DFT results

VRuGa (I4mm), point defect Mo_V, substituted fraction x = 1/9; HSE06; ΔE_sub 0.8 eV
ordered Ba₀.₅Sr₀.₅LaNiO₄ (Amm2); r2SCAN-L (remark: doubtful: it includes the strain energy of another functional's geometry); ΔE_mix vs. Cmcm SrLaNiO₄ and Cmcm BaLaNiO₄ 3.195 meV/atom
ordered Cs₀.₅Rb₁.₅KBi (P3m1); evGW0@r2SCAN; computed largest eigenvalue gap in the neighborhood of the Fermi level 0.338 eV; computed E_LUMO − E_HOMO 0.338 eV
AgO (P42/mmc); N12; average volume per atom 14 Å^3/atom; vs experiment: AgO (C2/c): volume 13.31 Å³/atom (diffraction)